tetragonal B2 Rh2 Sr1 (space group I4/mmm) by r2SCAN, from the Fermi surface -> mean plasma energy ħω_p 2.34 eV
hexagonal S6 Sn1 Ta3 (space group P6₃/mcm) by r2SCAN, from the Fermi surface -> mean plasma energy ħω_p 2.36 eV
tetragonal Al4 Mg1 Sc5 (space group P4/mmm) by r2SCAN, from the Fermi surface -> mean plasma energy ħω_p 3.02 eV
orthorhombic palladium monogermanide by r2SCAN, from the Fermi surface -> mean plasma energy ħω_p 5.13 eV
rhombohedral Ag1 Cd4 Pt2 (space group R3̄m) by r2SCAN, from the Fermi surface -> mean plasma energy ħω_p 6.48 eV
In2Ga3 (space group R-3m) by r2SCAN, from the Fermi surface -> mean plasma energy ħω_p 8.28 eV
tetragonal Ba2 Bi2 Cs1 O7 (space group I4mm) by r2SCAN, from the Fermi surface -> mean plasma energy ħω_p 2.40 eV
cubic P1 Rh1 Sr1 (space group P2₁3) by r2SCAN, from the Fermi surface -> mean plasma energy ħω_p 2.43 eV
rhombohedral Ni3 S2 Tl2 (space group R3̄m) by r2SCAN+rVV10, from the Fermi surface -> mean plasma energy ħω_p 2.86 eV
AuCd-type MoPt by r2SCAN, from the Fermi surface -> mean plasma energy ħω_p 5.18 eV
monoclinic Nb1 S4 Se2 Ta2 (space group Cm) by r2SCAN+rVV10, from the Fermi surface -> mean plasma energy ħω_p 0.43 eV
L10 NiCu (space group P4/mmm) by r2SCAN, from the Fermi surface -> mean plasma energy ħω_p 6.41 eV
rhombohedral Cd1 Mg4 Pt2 (space group R3̄m) by r2SCAN, from the Fermi surface -> mean plasma energy ħω_p 5.31 eV
orthorhombic Al10 Tc2 Th1 (space group Cmcm) by r2SCAN, from the Fermi surface -> mean plasma energy ħω_p 2.10 eV
C49 titanium disilicide by r2SCAN, from the Fermi surface -> mean plasma energy ħω_p 3.28 eV; vs expt.: TiSi2 (Fddd): plasma energy = 4.2 eV (Drude fit to optical constants)
monoclinic Ca3 Ga3 Li1 (space group C2/m) by r2SCAN, from the Fermi surface -> mean plasma energy ħω_p 2.78 eV
tetragonal Cu1 In2 Se4 (space group I4̄) by r2SCAN+rVV10, from the Fermi surface -> mean plasma energy ħω_p 2.57 eV
Ca5Al2Bi6 (space group Pbam) by r2SCAN, from the Fermi surface -> mean plasma energy ħω_p 1.65 eV
beta-Sr₂GeN₂ by r2SCAN+rVV10, from the Fermi surface -> mean plasma energy ħω_p 0.73 eV
Ti3Ru (space group Fm-3m) by r2SCAN, from the Fermi surface -> mean plasma energy ħω_p 5.07 eV
cubic Bi1 S8 Sb4 (space group F4̄3m) by r2SCAN+rVV10, from the Fermi surface -> mean plasma energy ħω_p 1.08 eV
rhombohedral Bi1 Sc1 Se2 (space group R3̄m) by r2SCAN+rVV10, from the Fermi surface -> mean plasma energy ħω_p 4.09 eV
ScGa (space group Cmcm) by r2SCAN, from the Fermi surface -> mean plasma energy ħω_p 3.52 eV
tetragonal Co1 Ga3 (space group P4₂/mnm) by r2SCAN, from the Fermi surface -> mean plasma energy ħω_p 2.53 eV